Simulation summary

Crystal; Space group; System; Functional; Remark; Highest zone-center phonon [cm⁻¹]; observed
Cs2MoCl5; P4/mmm; -; DFT (r2SCAN); "not the ground state; without LO-TO splitting"; 287; -
monoclinic ZnHgMgTe3; Cm; -; PET-OMAD-S (machine-learned potential); without LO-TO splitting; 251; -
tetragonal ordered AlAs0.2Sb0.8; I-4m2; -; DFT (r2SCAN); without LO-TO splitting; 351; -
tetragonal Ni2TiSc; P4/mmm; -; PET-OMat-S (machine-learned potential); without LO-TO splitting; 260; -
tetragonal Ta2BaK2O7; I4/mmm; under 16 GPa pressure; hybrid DFT (HSE06); without LO-TO splitting; 901; -
trigonal ordered Si0.5Ge0.5; P3m1; under 1.5 GPa pressure; DFT (LDA); without LO-TO splitting; 423; Si0.5Ge0.5 (diamond-type random alloy, Fd-3m): highest zone-centre phonon 490 cm⁻¹ (film, 300 K, Raman scattering)
CuGaSeTe; I212121; +2.4% biaxial strain in the (100) plane; DFT (r2SCAN); without LO-TO splitting; 216; -
rhombohedral ordered Ta1.5Nb1.5Pt; R32; -; DFT (PBEsol); without LO-TO splitting; 264; -
white tin (Sn); -; -2% (110) biaxial strain; DFT (LDA); without LO-TO splitting; 139; unstrained Sn (beta-Sn, body-centred tetragonal, I41/amd): highest zone-centre phonon 125.1 cm⁻¹ (300 K, Raman scattering)
Si4C3Ge; Pmm2; +2% biaxial strain in the (001) plane; DFT (r2SCAN); without LO-TO splitting; 775; -
CuCrSe2; R3m; -; hybrid DFT (HSE06); without LO-TO splitting; 300; -
tetragonal Al3BN2P2; P-4m2; +1.6% (001) biaxial strain; DFT (r2SCAN); without LO-TO splitting; 713; -
monoclinic PbSi5; C2/m; -; hybrid DFT (HSE06); without LO-TO splitting; 508; -
tetragonal In2SbBi; I-42d; -; PET-OMAD-S (machine-learned potential); without LO-TO splitting; 171; -
trigonal ordered Mg0.25Hg0.75S; P3m1; -; DFT (LDA); without LO-TO splitting; 348; -
GaB3PAs3; Cm; -; DFT (PBEsol); without LO-TO splitting; 712; -
monoclinic Li2SrSiSSe3; Cm; -; DFT (PBEsol); without LO-TO splitting; 495; -
Rb2TlSbO4; Imm2; on the lattice of Rb2TlPO4; r²SCAN+D3(BJ)-ATM; without LO-TO splitting; 806; -
3R-WS2; R3m; +1.2% uniaxial strain along [1-100]; r²SCAN+D3(BJ); without LO-TO splitting; 436; WS2 (P63/mmc): highest zone-centre phonon 438 cm⁻¹ (at 300 K, by infrared reflectance, on a pressed pellet)
hexagonal Mo2YB6; P6/mmm; -; DFT (PBEsol); without LO-TO splitting; 919; -
rhombohedral Al2SrP2; R-3m; cell parameters taken from SrIn2P2; DFT (PBEsol); without LO-TO splitting; 381; -
orthorhombic GaZn2PtSr; Imm2; -; DFT (PBEsol); without LO-TO splitting; 190; -
hexagonal Ga2Sb; P6_3/mmc; under uniaxial strain of -1.2% in the [0001] direction; hybrid DFT (HSE06); without LO-TO splitting; 143; -
tetragonal In2AsBi; I-42d; -; GAM; without LO-TO splitting; 173; -
Sn3Ge5; P-43m; -; DFT (r2SCAN); without LO-TO splitting; 247; -
monoclinic TaScO4; C2/c; -; DFT (r2SCAN); without LO-TO splitting; 822; -
Mg2CuAu4; I4/mmm; -; DFT (PBEsol); without LO-TO splitting; 286; -
tetragonal AlGa2P2N; I-4m2; -; PET-OMAD-S (machine-learned potential); without LO-TO splitting; 508; -
trigonal CdSnS2; P3m1; -; DFT (LDA); without LO-TO splitting; 303; -
trigonal Ga3In3As4Sb2; P3m1; -; PET-MAD-S 1.6 (machine-learned potential); without LO-TO splitting; 258; -
B3 CaO; -; -; DFT (PBEsol); without LO-TO splitting; 382; CaO (Fm-3m): highest zone-centre phonon 311 cm⁻¹
W3MoS4Te4; P3m1; -; rVV10; without LO-TO splitting; 390; -